At the DFT (PBEsol) level, CoPt3Ni4 (P4/mmm) (remark: without LO-TO splitting) shows a top zone-centre optical mode of 256 cm^-1.

According to HISS, rock-salt TiC (+1% [111] uniaxial strain) (remark: without LO-TO splitting) has a top zone-centre optical mode of 527 cm^-1.

According to HSE06 hybrid DFT, Rb₃ClI₂ (P3̄m1) (in the Cs₃ClI₂ lattice) has an avg. NN distance r_NN of 3.739 angstrom and an average nearest-neighbor distance at the 6-coordinate Rb site of 3.777 angstrom.

According to DFT (PBEsol), MgB₂GeN₄ (I4̄2m) has an atomic volume of 8.5 Å3/atom.

According to DFT (PBEsol), Zr₄O₂SbS (P6̄m2) (remark: doubtful) has a c-axis electron-phonon resistivity at 300 K of 92.94 μΩ·cm.

At the r2SCAN meta-GGA level, BaHfN₂O₈ (C2/m) shows an average nearest-neighbor distance at the 4-coordinate N site of 1.366 angstrom.

At the rVV10 level, La4Pd2Zn2BC (I4/mmm) (+2.4% uniaxial strain along [100], other dimensions held) shows a DOS near E_F (about ±0.2 eV) of 0.677 states/eV per atom.

At the optPBE-vdW level, Pt₂ZrS₃Se₃ (P3m1) (pressure: 2 GPa) shows a DOS near E_F (about ±0.2 eV) of 0.111 states/eV per atom.

At the LAK level, Ru₄NiPd₃P₄ (P4̄3m) (remark: doubtful: it includes the strain energy of another functional's geometry) shows an energy of mixing ΔE_mix (reference states: RuPdP and RuNiP, both in space group F4̄3m) of 12.70 meV/atom.

According to DFT-LDA, NiPd₃Co₄ (C222) has a computed VBM–CBM gap of 0.00 eV.

According to revTPSS, IrSn₂ (Fm3̄m) has an atomic volume of 21.2 Å3/atom. In experiments on it, the volume is 21.22 Å³/atom (diffraction).

According to r2SCAN+D3(BJ), ε-InSe has a formation enthalpy of -0.67 eV atom⁻¹. In experiments on InSe (phase not stated), the formation enthalpy is -28.2 kcal/mol (298 K, combustion calorimetry).

According to HSE06 hybrid DFT, MgTlSbCl₆ (P312) has a minimum optical phonon frequency ω_min at the Γ point (imaginary modes negative) of 19.93 cm^-1.

At the WC level, ZrPtAl (P6̄2m) (remark: doubtful: it relaxed to a cell whose proportions differ from the given one's by over 8%; without LO-TO splitting) shows a top zone-centre optical mode of 351 cm^-1.

According to rMS-RPBEl, kotulskite (PdTe) has a basal-plane ρλ of 11.63 10⁻¹⁶ Ω m² and a c-axis resistivity–mean free path product of 6.784 10⁻¹⁶ Ω m².

At the DFT (PBEsol) level, ZrAu2Al (Fm-3m) shows a computed VBM–CBM gap of 0.00 eV.

According to DFT-LDA, Pt₄S₂SeOTe₄ (Cm) (remark: doubtful: it includes the strain energy of another functional's geometry) has an energy of mixing ΔE_mix (reference states: Pt₂SSeTe₂ and Pt₂SOTe₂, both in space group P3m1) of 25.02 meV/atom.

At the HISS level, RhNiCu₆ (P4/mmm) shows a DOS near E_F (about ±0.2 eV) of 0.316 states/eV per atom.

According to HSE06+D3(BJ), TiSnS2Te2 (P3m1) has a formation enthalpy of -0.71 eV atom⁻¹.

According to DFT (PBEsol), NaPbSb (P4/nmm) (remark: without LO-TO splitting) has a top zone-centre optical mode of 143 cm^-1.

At the r2SCAN meta-GGA level, MgZnO₂ (I4₁/amd) (-2.4% [001] uniaxial strain) shows a strain energy E_s of 3.531 meV/atom and a σ (uniaxial, tension positive) of -5.052 GPa.

At the r2SCAN meta-GGA level, Ga₄BAs₅ (R3m) (+1% [112̄0] uniaxial strain) shows a strain energy E_s of 0.805 meV/atom and a σ (uniaxial, tension positive) of 1.221 GPa.

According to DFT (PBEsol), AgCuZn₂ (Pmm2) has a DOS near E_F (about ±0.2 eV) of 0.258 states/eV per atom, a mean Fermi velocity ⟨v_F⟩ of 11.76 10⁵ m/s, a shear modulus (VRH average) of 30.51 GPa, a VRH Young's modulus of 84.58 GPa, a Drude ħω_p (rms average over x, y and z) of 9.008 eV and a direction-averaged ρλ of 7.888 10⁻¹⁶ Ω m².

According to r2SCAN+D3(BJ)-ATM, HgMg₃Se₃Te (P3m1) (+2.4% equibiaxial strain in (112̄0), other strain components zero) has a strain energy E_s of 10.14 meV/atom and an average in-plane stress (tensile positive) of 2.295 GPa.

According to PBEsol+SOC, MnPd2 (C2/m) (remark: not the ground state) has a net magnetic moment μ of 1.51 μB per atom.

According to r2SCAN meta-GGA, LiMgPtSb (F-43m) (remark: without LO-TO splitting) has a top zone-centre optical mode of 320 cm^-1.

According to EAM (force field), W5Mo4 (I4/mmm) (at 10 GPa) has an atomic volume of 15.3 Å3/atom.

At the DFT-LDA level, chalcopyrite MgSiN₂ (I4̄2d) (pressure: 5 GPa) shows an atomic volume of 10.2 Å3/atom.

According to DFT (PBEsol), Fe₄Si₃Ge (Im3̄m) has a computed VBM–CBM gap of 0.00 eV.

At the r2SCAN+D3(BJ) level, K2Na2Cu4Te3Se (Cm) shows a harmonic mean of the directional hole effective masses of 0.234 mₑ and an energy of mixing ΔE_mix (reference states: KNaCu₂Te₂ and KNaCu₂Se₂, both in space group P3̄m1) of 10.93 meV/atom.

At the r2SCAN meta-GGA level, In₅P₂As₂Sb (Cm) (+1.6% [100] uniaxial strain) shows a minimum optical phonon frequency ω_min at the Γ point (imaginary modes negative) of 43.12 cm^-1.

According to DFT (PBEsol), LaNi₂Ga (P6₃/mmc) has an intrinsic resistivity at 300 K of 28.6 μΩ·cm.